{"compound": "Ru5Ni", "space_group": "Pmn2_1", "system": "(100) surface plane, 4.1 Å film", "method": "PBE", "work function φ [eV]": 4.41}
{"compound": "2H-niobium diselenide", "system": "two-dimensional (2D) nanosheet, 3 layers", "method": "rev-vdW-DF2", "work function φ [eV]": 5.82, "expt.": "NbSe2 (P63/mmc): work function 5.9 eV"}
{"compound": "SnGeSe4", "space_group": "P2/m", "system": "sheet, 2 layers", "method": "LDA", "remark": "doubtful", "work function φ [eV]": 5.96}
{"compound": "Fe2SeTe", "space_group": "P-6m2", "system": "(11-20) surface plane, 6.0 Å film", "method": "WC", "work function φ [eV]": 5.04}
{"compound": "gold", "system": "thin film exposing the (111) face, about 7 Å thick, with Ag for the outermost Au", "method": "RPBE", "work function φ [eV]": 4.59}
{"compound": "LaCo2Ge", "space_group": "R-3m", "system": "(11-20) surface plane, 6.1 Å film", "method": "PBE", "work function φ [eV]": 3.46}
{"compound": "ZrTa2C3", "space_group": "P-3m1", "system": "(10-10) surface, 8.3 Å film", "method": "r²SCAN", "work function φ [eV]": 4.53}
{"compound": "PdZnAl", "space_group": "F-43m", "system": "(110) surface plane, 4.1 Å film", "method": "PBE", "work function φ [eV]": 4.30}
{"compound": "WMoS2Te2", "space_group": "Cm", "system": "two-dimensional (2D) nanosheet, 2 layers", "method": "vdW-DF-C09", "remark": "doubtful", "work function φ [eV]": 5.76}
{"compound": "Ga2SeS", "system": "point defect Ga_Se (q = 0) in a sheet, 32-atom cell", "method": "PBEsol", "remark": "doubtful", "work function φ [eV]": 5.16}
{"compound": "VAlO3", "space_group": "R-3", "system": "(0001) surface plane, 4.5 Å film", "method": "PBE", "work function φ [eV]": 3.07}
{"compound": "HfTi3N4", "space_group": "C2/m", "system": "(010) surface, 4.6 Å film", "method": "PBE", "work function φ [eV]": 3.29}
{"compound": "WMo2", "space_group": "Fmmm", "system": "(001) surface plane, 20.0 Å film", "method": "PBE", "work function φ [eV]": 4.52}
{"compound": "Ta3NbS8", "system": "two-dimensional (2D) nanosheet", "method": "PBEsol", "work function φ [eV]": 6.02}
{"compound": "ZnNiTe2", "space_group": "P-3m1", "system": "(10-10) surface plane, 3.7 Å film", "method": "PBEsol", "work function φ [eV]": 4.51}
{"compound": "Fe2CoNi", "space_group": "P4/mmm", "system": "(110) surface plane, 4.1 Å film", "method": "AM05", "work function φ [eV]": 4.48}